DFT results

| crystal | space group | system | experiment | theory | remark | result |
|---|---|---|---|---|---|---|
| tetragonal Cu3PSe4 | I-42m | - | - | LDA+U | - | lowest optical-branch frequency at the BZ center (negative for an imaginary mode) 53.88 1/cm |
| cubic NP3Sc4 | Pm-3m | - | - | hybrid DFT (HSE06) | - | bulk modulus B_0 115 GPa |
| orthorhombic Ba3Mg4O7 | Immm | - | - | MACE-MPA-0 (machine-learned potential) | doubtful: it relaxed to a cell whose proportions differ from the given one's by over 8%; without LO-TO splitting | highest Γ-point phonon frequency 616 1/cm |
| tetragonal AsGa5P4 | I-4m2 | in the Al5P4As lattice | - | DFT (r2SCAN) | - | mean nearest-neighbour (NN) spacing 2.381 Å; ⟨d⟩ from the Ga site to its 4 NNs 2.387 Å |
| rhombohedral CdLa2O6Si | R-3 | - | - | hybrid DFT (HSE06) | - | heat of formation -2.8 eV/atom |
| hexagonal AgIn | P6_3/mmc | - | - | DFT (r2SCAN) | - | theoretical density 8.134 g/cm³; mean nearest-neighbour (NN) spacing 2.847 Å; cell parameter a 4.305 Å; c 5.666 Å; ⟨d⟩ from the Ag site to its 8 NNs 2.854 Å |
| beta-HgS | F-43m | - | HgS (F-43m): optical gap = 0.54 eV (film, absorption edge from transmission and reflection) | mTASK | - | theoretical band gap E_g 0.4 eV |
| tetragonal HfVZn | P4/nmm | - | - | PET-OMat-S (machine-learned potential) | - | lowest optical-branch frequency at the BZ center (negative for an imaginary mode) 78.60 1/cm |
| tetragonal NaO4RbSe | I-4 | - | - | DFT (PBEsol) | without LO-TO splitting | highest Γ-point phonon frequency 843 1/cm |
| orthorhombic Br4K3Rb | Cmmm | in the K3RbCl4 lattice | - | HSE06+BSE | - | n_BSE(589 nm) 1.852 |
| tetragonal HfPd6Zn | P4/mmm | - | - | DFT (r2SCAN) | - | V/N 15 Å³ per atom |
| Sc2CuAl | P4/mmm | - | - | DFT (r2SCAN) | without LO-TO splitting | highest Γ-point phonon frequency 287 1/cm |